DFT results

| crystal | space group | system | observed | theory | remark | result |
|---|---|---|---|---|---|---|
| GaCuPCl | I212121, no. 24 | -1% equibiaxial strain in (001) | - | DFT (PBE) | - | electron effective mass 0.18 electron masses |
| Zr3CN2 | P-3m1, no. 164 | +2% equibiaxial strain in (0001) | - | rVV10 | - | volume 13.0 Å³ per atom |
| scandium aluminum indium nitride Sc3Al2InN6 | C2/m, no. 12 | - | - | PBE0 | - | calculated smallest direct gap 2.667 eV |
| manganese iron aluminum antimonide MnFeAlSb | P21, no. 4 | uniaxial strain ∥ [001]: -1.5% | - | SevenNet-0 (machine-learned potential) | - | energy relative to the unstrained cell 1.138 meV/atom; uniaxial stress, positive in tension -1.637 GPa |
| magnesium zinc oxide MgZnO2 | P3m1, no. 156 | +3% biaxial (0001) strain at constant perpendicular cell length | - | DFT (PBEsol) | without LO-TO splitting | highest zone-center phonon 490 cm⁻¹ |
| Pt2GeSi | Pmc21, no. 26 | -4.5% strain along [010], no Poisson relaxation | - | DFT (PBE) | - | mean distance to the nearest neighbour 2.437 Å; shortest distance from Ge to its first shell of neighbours 2.490 Å; longest distance from Ge to its first shell of neighbours 2.969 Å |
| barium strontium hafnium oxide BaSrHf2O6 | Imm2, no. 44 | external pressure of 5 GPa | - | r2SCAN meta-GGA | - | volume 13.8 Å³ per atom |
| rock-salt SnTe | Fm-3m | - | bulk modulus 42 GPa (NaCl type, mean cation polyhedral modulus, equals crystal's by symmetry) | r2SCAN meta-GGA | - | bulk modulus 44 GPa |
| Mg2CoZn2O5 | R-3m | - | - | PBE+U | - | magnetic moment 0.30 μB per atom |
| intermetallic Pt2CuAl6 | I4/mmm, no. 139 | +1.5% equibiaxial strain in (001) | - | revPBE | - | density of states within about 0.2 eV of the Fermi level 0.366 states/eV per atom |
| hafnium vanadium nitride Hf3VN4 | Pm-3m, no. 221 | - | - | DFT (PBEsol) | doubtful | volume 10.8 Å³ per atom |
| intermetallic Co2Au2In3Al3 | Pm, no. 6 | -1.2% equibiaxial strain in (001) | - | DFT (PBE) | - | longest distance from Al to its first shell of neighbours 3.021 Å; strain normal to the (001) plane 1.575 % |
| HfSi | P63/mmc | started as NiAs type | HfSi (Pnma): formation enthalpy -142 kJ/mol, or -0.737 eV/atom (298 K) | DFT (PBE) | - | formation energy -0.44 eV per atom |
| cobalt nickel silicide CoNiSi4 | P4/mmm, no. 123 | -2% equibiaxial strain in (001) | - | GFN1-xTB (tight binding) | - | lowest optical phonon at the zone centre (negative if imaginary) 68.20 cm⁻¹ |
| Ta6NbC7 | Immm | -1% biaxial strain in the (001) plane | - | r2SCAN meta-GGA | - | lattice constant a 3.122 Å; lattice constant b 4.425 Å; lattice constant c 22.23 Å; density 13.65 g/cm³; mean distance to the nearest neighbour 2.212 Å; shortest distance from C to its first shell of neighbours 2.212 Å |
| Ba2SrTi3O9 | P3m1 | - | - | MACE-MPA-0+D3(BJ) (machine-learned potential) | - | bulk modulus 127 GPa |
| Ga7As6Sb | R3m, no. 160 | - | - | HSE06+D4 | - | calculated band gap 0.46 eV |
| Sb2Te3 | - | 2D sheet | - | DFT (PBE) | - | lowest optical phonon at the zone centre (negative if imaginary) 44.54 cm⁻¹ |
| KCsH2F4 | I422, no. 97 | +1.6% equibiaxial strain in (001) | - | DFT (PBEsol) | - | calculated band gap 6.50 eV |
| nickel silicide NiSi2 | Fm-3m, no. 225 | external pressure of 3 GPa | NiSi2 (Fm-3m) at ambient pressure: volume 13.17 Å³/atom (diffraction) | RPBE | - | volume 13.5 Å³ per atom |
| ZrTi3Si8 | Amm2 | +1.5% uniaxial strain along [100], other dimensions held | - | DFT (PBEsol) | - | calculated band gap 0.00 eV |
| cadmium zinc chloride CdZnCl4 | - | 2D sheet, both in-plane lattice constants changed by +0.5% | - | DFT (PBE) | - | mean distance to the nearest neighbour 2.528 Å; height between the outermost atoms 2.828 Å; shortest distance from Cl to its first shell of neighbours 2.486 Å; longest distance from Cl to its first shell of neighbours 2.658 Å |
| indium gallium arsenide InGaAs2 | P3m1, no. 156 | - | - | PET-OMAD-S (machine-learned potential) | - | volume 25.5 Å³ per atom |
| cesium aluminum gallium sulfide Cs2AlGaS4 | C2, no. 5 | -1.2% equibiaxial strain in (001) | - | DFT (PBEsol) | - | calculated band gap 3.18 eV |
| AlB5N3As3 | Cm | - | - | DFT (PBEsol) | - | lattice constant a 5.333 Å; lattice constant b 9.212 Å; lattice constant c 5.367 Å; density 4.632 g/cm³; mean distance to the nearest neighbour 1.726 Å; β of the conventional cell 109.0 ° |
| LaBiAl2O6 | R32 | - | - | HSE06 hybrid DFT | - | calculated band gap 3.87 eV |
| titanium aluminum arsenide TiAlAs | Fdd2, no. 43 | +3.6% biaxial (001) strain at constant perpendicular cell length | - | DFT (PBE) | - | calculated band gap 0.00 eV |
| scandium indium gallium nitride Sc2InGa2N5 | R-3m, no. 166 | +0.75% equibiaxial strain in (0001) | - | DFT (PBE) | - | energy relative to the unstrained cell 1.674 meV/atom; mean in-plane stress, positive in tension 3.295 GPa |
| AgNaClBr | R3m, no. 160 | - | - | DFT (PBE) | - | hole mass (harmonic mean over directions) 1.253 m_e; shear modulus (Hill average) 4.10 GPa; Young's modulus (Hill average) 11.73 GPa; elastic constant C11 37.94 GPa; elastic constant C12 26.18 GPa |
| VBiAs2Br2 | Pmm2, no. 25 | - | - | PBE+D3(BJ) | - | density 5.934 g/cm³; mean distance to the nearest neighbour 2.590 Å; lattice constant a 3.512 Å; lattice constant b 15.59 Å; lattice constant c 5.821 Å; mean distance from the As site to its 4 nearest neighbours 2.825 Å |
| Li3PO4 | I4/mmm | - | Li3PO4 (Pnma): highest zone-centre phonon 1153 cm⁻¹ (powder, infrared absorption) | SevenNet-0 (machine-learned potential) | without LO-TO splitting | highest zone-center phonon 873 cm⁻¹ |
| tin oxide SnO | - | 2D sheet | - | DFT (PBE) | - | electron affinity 2.35 eV |